1. ordered Mg₀.₅Hg₀.₅S (Cm), +1% (001) biaxial strain: r2SCAN meta-GGA volume per atom 24 Å^3/atom
2. Ni₃Si (trinickel silicide) (Pm3̄m): MACE-MPA-0 (machine-learned potential) volume per atom 11 Å^3/atom
3. intermetallic Sc₄PdAg₃ (P4/mmm): MS-B86bl volume per atom 20 Å^3/atom
4. TaTi2Si3C6 (P3m1): r2SCAN meta-GGA volume per atom 12 Å^3/atom
5. Ga₂Al₆N₆AsP (Cm), +1% [100] uniaxial strain: SOGGA volume per atom 13 Å^3/atom
6. Fe₁₁Si₅ (iron silicide) (Pm3̄m): HISS (remark: doubtful) volume per atom 12 Å^3/atom
7. ordered Sn₀.₂₅Ge₀.₁₂₅Si₀.₆₂₅ (Imm2): DFT (PBEsol) volume per atom 24 Å^3/atom
8. Hf₂Zr₃N₄ (hafnium zirconium nitride) (P3̄m1): r2SCAN meta-GGA volume per atom 13 Å^3/atom
9. intermetallic Sc₂AgZn (Pmma), +1% (001) biaxial strain: r2SCAN meta-GGA volume per atom 20 Å^3/atom
10. Ga₂AlAs₃ (gallium aluminum arsenide) (I4̄m2), -1.2% (001) biaxial strain: DFT (PBEsol) volume per atom 22 Å^3/atom
11. kyanite (Al₂SiO₅), -1.5% [010] uniaxial strain: rigid-ion Morse (force field) volume per atom 9 Å^3/atom [lab value: unstrained Al2SiO5 (P-1): volume 9.19 Å³/atom (diffraction)]
12. Ti₂PtNiCu₂Al₂ (P4̄m2): vdW-DF volume per atom 14 Å^3/atom
13. TiNi (nitinol) (P4/nmm): DFT (PBEsol) volume per atom 13 Å^3/atom [lab value: TiNi (P21/m): volume 13.68 Å³/atom (diffraction)]
14. CuCoSnSe₄ (copper cobalt tin selenide) (Imma), +2% (001) biaxial strain: HSE06 hybrid DFT volume per atom 21 Å^3/atom
15. TiTa2MoO6 (R3): MACE-MPA-0 (machine-learned potential) (remark: doubtful: it relaxed to a cell whose proportions differ from the given one's by over 8%) volume per atom 12 Å^3/atom
16. NaLiV₂Se₃S (C2/m): r2SCAN meta-GGA volume per atom 17 Å^3/atom
17. Ar (argon) (R3̄m): rev-vdW-DF2 volume per atom 37 Å^3/atom
18. WVSi₃C₅ (P3m1): DFT (PBEsol) volume per atom 11 Å^3/atom
19. ZnCdGe₂P₂As₂ (C2): r2SCAN meta-GGA volume per atom 22 Å^3/atom
20. hcp cobalt (P6₃/mmc): DFT-LDA volume per atom 10 Å^3/atom [lab value: volume 11.08 Å³/atom (diffraction)]
21. rock-salt gallium nitride: PET-OMat-S (machine-learned potential) volume per atom 10 Å^3/atom [lab value: GaN (P63mc): volume 11.52 Å³/atom (diffraction)]
22. TaMn₂B₄ (tantalum manganese boride) (Immm): PET-OMat-S (machine-learned potential) volume per atom 9 Å^3/atom
23. intermetallic V₆Ni₃Pt (Amm2): PET-OMat-S (machine-learned potential) volume per atom 13 Å^3/atom
24. Pb2Zn5S7 (R3m): r2SCAN meta-GGA volume per atom 23 Å^3/atom
25. PdTl₂F₅ (palladium thallium fluoride) (P4/mmm): r2SCAN meta-GGA volume per atom 19 Å^3/atom
26. RuIrO₄ (ruthenium iridium oxide) (Cmmm): DFT (PBEsol) volume per atom 10 Å^3/atom
27. CoAlF₆ (cobalt aluminum fluoride) (R3̄): DFT (PBEsol) volume per atom 12 Å^3/atom
28. HfZrVTe₆ (hafnium zirconium vanadium telluride) (Cm), AFM stacking of FM (110) layers: rVV10 volume per atom 30 Å^3/atom
29. intermetallic WCo₂Pt (P4/mmm): AM05 volume per atom 12 Å^3/atom
30. Ag₂InGaTe₄ (silver indium gallium telluride) (I4̄2m): r2SCAN meta-GGA volume per atom 32 Å^3/atom
31. intermetallic Ti₄NiRh (P4/mmm), -2% (001) biaxial strain: DFT (PBEsol) volume per atom 14 Å^3/atom
32. intermetallic Ni₃Au₆Sn₂Bi (P3m1): r2SCAN meta-GGA volume per atom 19 Å^3/atom